DFT results

Calculations on PbHf3 in Cmcm with DFT-HSE06 yield a density of states within about 0.2 eV of the Fermi level of 0.663 states/eV per atom. Calculations on PtMn5 in Cmmm with rVV10 yield a magnetic moment of 0.44 μB per atom. With SCAN+rVV10, we obtain for ZrHf2S4Te2 in P3m1 (2 GPa) a density of states within about 0.2 eV of the Fermi level of 0.235 states/eV per atom. With DFT-r2SCAN, we obtain for ZrTi3N4 in Pmmm a density of 5.917 g/cm³, a mean distance to the nearest neighbour of 2.129 Å, a lattice constant a of 3.064 Å, a lattice constant b of 4.343 Å, a lattice constant c of 6.135 Å and a mean distance from the Zr site to its 6 nearest neighbours of 2.205 Å. Calculations on WMoIrNi in Pmmm with DFT-PBEsol yield a formation energy of -0.15 eV per atom. With DFT-PBEsol, we obtain for ScMgNO in P4/mmm (6 GPa) a calculated band gap of 0.73 eV. With DFT-PBEsol, we obtain for Ag2SrBaS2Se in Cm (remark: doubtful) a static dielectric constant of 13.4. With RS-DDH, we obtain for CdPbSSe in P6_3mc (1 GPa) a calculated smallest direct gap of 2.090 eV. Calculations on MoTaSiC3 in P3m1 with DFT-r2SCAN yield a formation energy of 0.11 eV per atom. With GFN1-xTB (tight binding), we obtain for ZrS3 in P2_1/m (under uniaxial strain of +3% in the [010] direction) (remark: doubtful: it relaxed to a cell whose proportions differ from the given one's by over 8%) a lowest optical phonon at the zone centre (negative if imaginary) of 78.64 cm⁻¹. Calculations on Ti3Al in Pmmn with PET-OMat-S (machine-learned potential) yield a volume of 16.8 Å³ per atom. As measured, Ti3Al (P63/mmc) has a volume of 16.72 Å³/atom (300 K, diffraction). With DFT-HSE06, we obtain for NbRb2CsSe3Te in Cm (under uniaxial strain of +2% in the [010] direction) a calculated band gap of 2.63 eV. Calculations on Au2ThRb2Se4 in C2/m with DFT-HSE06 yield a calculated band gap of 1.67 eV. With r2SCAN+D3(BJ), we obtain for Al2GaIn2P5 in I-4m2 a hole mass (harmonic mean over directions) of 0.278 m_e. With HSE06+D3(BJ), we obtain for Mo3TiS6Te2 in P3m1 ((0001) plane strained biaxially by +3%) a volume of 19.4 Å³ per atom. With DFT-PBEsol, we obtain for Ga2In2AsSb3 in Pm a shear modulus (Hill average) of 24.51 GPa, a Young's modulus (Hill average) of 63.03 GPa, a Poisson's ratio (Hill average) of 0.286, a Vickers hardness (empirical estimate) of 3.701 GPa, a longitudinal speed of sound in a polycrystal of 3.811 km/s and a transverse speed of sound in a polycrystal of 2.087 km/s. With MACE-MPA-0 (machine-learned potential), we obtain for TlLiSSe in I2_12_12_1 a formation energy of -0.63 eV per atom. Calculations on Al4RhRu3 in Pmmm with DFT-PBEsol yield a density of states within about 0.2 eV of the Fermi level of 0.659 states/eV per atom, a shear modulus (Hill average) of 115.5 GPa, a Young's modulus (Hill average) of 294.6 GPa, a Poisson's ratio (Hill average) of 0.275, a longitudinal speed of sound in a polycrystal of 6.775 km/s and a transverse speed of sound in a polycrystal of 3.773 km/s. Calculations on Ga2B2As2PSb in P2 with DFT-r2SCAN yield a density of 5.185 g/cm³, a mean distance to the nearest neighbour of 2.201 Å, a lattice constant a of 5.221 Å, a lattice constant b of 5.430 Å, a lattice constant c of 5.238 Å and a β of the conventional cell of 90.71 °. Calculations on Zn5Cd3S8 in P3m1 with DFT-PBEsol (remark: doubtful) yield a mean electronic relative permittivity of 6.252, a mean lattice thermal conductivity at 300 K of 7.289 W/(m K), a lattice thermal conductivity across the c axis at 300 K of 8.343 W/(m K), a lattice thermal conductivity along the c axis at 300 K of 5.179 W/(m K), a mean lattice thermal conductivity at 300 K with a single isotope of each element of 7.625 W/(m K) and a long-wavelength refractive index (mean over directions) of 2.500. Calculations on CdMg3As8 in C222 with B1WC (remark: doubtful: it includes the strain energy of another functional's geometry) yield an energy of mixing from CdAs2 and MgAs2 in the I4122 structure of -1.150 meV/atom. With DFT-PBEsol, we obtain for Hg3Zn3Se5Te in P3m1 (remark: without LO-TO splitting) a highest zone-center phonon of 223 cm⁻¹. Calculations on Cd2K2Cs2Te3Se in C2 with DFT-PBEsol (remark: doubtful) yield a mean electronic relative permittivity of 6.539 and a long-wavelength refractive index (mean over directions) of 2.557. Calculations on In4GaP5 in I-4 with DFT (LDA) yield a hole mass (harmonic mean over directions) of 0.126 m_e, a shear modulus (Hill average) of 37.62 GPa, a Young's modulus (Hill average) of 96.62 GPa, an elastic constant C11 of 116.4 GPa and an elastic constant C12 of 49.23 GPa.